Calculated properties

orthorhombic SnPb3Te4 [Pmn2_1]
functional: r²SCAN+rVV10 shifted to the HSE06 gap
refractive index n (λ → ∞): 3.82
electronic part of the relative permittivity (ε_el): 14.6
refractive index at 589 nm: 4.69
long-wavelength birefringence: 1.177
birefringence Δn at 589 nm: 2.339
direct-transition absorption onset at α = 1 × 10⁴ cm⁻¹: 1.19 eV
lab value: Sn0.25Pb0.75Te (alloy, Fm-3m): electronic permittivity 38 (film, 300 K, infrared reflectivity)

orthorhombic RuSc2P [Amm2]
functional: r2SCAN
unscreened Drude plasma energy: 3.17 eV
lowest principal unscreened plasma frequency: 2.53 eV
lowest bulk plasmon energy: 16.73 eV
percentage of solar radiation absorbed by an opaque slab: 43 %
visible light transmittance of a 10 nm film: 20 %
spectral width of the indefinite-permittivity range: 0.00 eV

rhombohedral Mg3PbCl8 [R-3m]
functional: r²SCAN+rVV10
Mg–Cl nearest-neighbor distance: 2.52 Å
Pb–Cl nearest-neighbor distance: 2.82 Å

trigonal ZrHg3Se2Cl6 [P-3m1]
functional: r²SCAN+rVV10 shifted to the HSE06 gap
refractive index n (λ → ∞): 2.13
electronic part of the relative permittivity (ε_el): 4.55
refractive index at 589 nm: 2.23
long-wavelength birefringence: 0.081
birefringence Δn at 589 nm: 0.095
Abbe number V_d: 16

cubic ZnBiBa2O6 [Fm-3m]
functional: r2SCAN
density of states at the Fermi level with spin-orbit coupling: 0.54 per eV per atom

monoclinic C6H10BaNiO11 [Cc]
functional: r²SCAN+U+rVV10
ratio of bulk modulus to shear modulus: 1.91
longitudinal wave speed c_L: 4.08 km s⁻¹
shear sound velocity: 2.27 km s⁻¹
average sound velocity: 2.52 km s⁻¹
θ_D: 347 K
glass limit of κ_lat: 1.0 W/mK

tetragonal GaPd4Y5 [P4/mmm]
functional: r2SCAN
incompressibility: 90 GPa

monoclinic TaRhCa2O6 [P2_1/c]
functional: r2SCAN
heat of formation: -2.7 eV per atom

orthorhombic Ni4SrAs2 [Cmmm]
functional: r2SCAN
volume-normalized absorption cross section of a small nanosphere in water (400–700 nm): 27 μm²/μm³
volume-normalized absorption cross section of a small nanosphere in water (700–1350 nm): 6.8 μm²/μm³

Na2ZrGe2O7 [P-1]
functional: r2SCAN
energy offset between the first and second valence bands: 0.05 eV

tetragonal CuIrSc2 [P4/mmm]
functional: r2SCAN
unsigned quadrupole coupling constant (QCC) of Cu: 0.848 MHz
max. NQR freq. (Cu): 0.424 MHz

monoclinic TlAsCl4 [P2_1/c]
functional: r²SCAN+rVV10
Tl 6s electron count per atom (filled states): 2.0
band center ε_6s − E_VBM of occupied Tl states: -2.92 eV
Tl 6p electron count per atom (filled states): 0.8
As 4s electron count per atom (filled states): 1.9
band center ε_4s − E_VBM of occupied As states: -9.46 eV
As 4p electron count per atom (filled states): 2.3